Cr2(SO4)3 (R-3): calculated and measured properties

### Curie-Weiss temperature
| source | value | notes |
|---|---|---|
| r2SCAN+U | 7.3 K | calculated |
| lab | 11 K | fit above 11 K |

### Formation energy
| source | value | notes |
|---|---|---|
| BLYP | -1.438 eV/atom | calculated |
| PBE0 | -1.694 eV/atom | calculated |
| DFT-PBEsol | -1.58 eV/atom | calculated |
| r2SCAN0 | -1.836 eV/atom | calculated |
| BEEF-vdW | -1.466 eV/atom | calculated |
| optB88-vdW | -1.594 eV/atom | calculated |
| DFT-r2SCAN | -1.728 eV/atom | calculated |
| r2SCAN+rVV10 | -1.769 eV/atom | calculated |
| r2SCAN+D4 | -1.767 eV/atom | calculated |
| B3LYP | -1.669 eV/atom | calculated |
| DFT-PBE | -1.48 eV/atom | calculated |
| vdW-DF2 | -1.519 eV/atom | calculated |
| DFT (LDA) | -1.8 eV/atom | calculated |
| DFT-HSE06 | -1.69 eV/atom | calculated |
| lab | -2931 kJ/mol, or -1.7871 eV/atom | formation enthalpy, 298 K |
| lab | -695.7 kcal/mol, or -1.775 eV/atom | formation enthalpy, 298 K |

### Lattice constant c
| source | value | notes |
|---|---|---|
| vdW-DF2 | 22.46 Å | calculated |
| optB88-vdW | 22.11 Å | calculated |
| PBE0 | 22.05 Å | calculated |
| DFT (LDA) | 21.74 Å | calculated |
| r2SCAN+U | 22.1 Å | calculated |
| DFT-PBEsol | 22.04 Å | calculated |
| DFT-PBE | 22.28 Å | calculated |
| HSEsol | 21.89 Å | calculated |
| DFT-r2SCAN | 22.07 Å | calculated |
| r2SCAN0 | 21.95 Å | calculated |
| AM05 | 22.08 Å | calculated |
| SCAN | 22 Å | calculated |
| revTPSS | 22.2 Å | calculated |
| DFT-HSE06 | 22.05 Å | calculated |
| lab | 21.944 Å | diffraction |
| lab | 21.943 Å | hexagonal |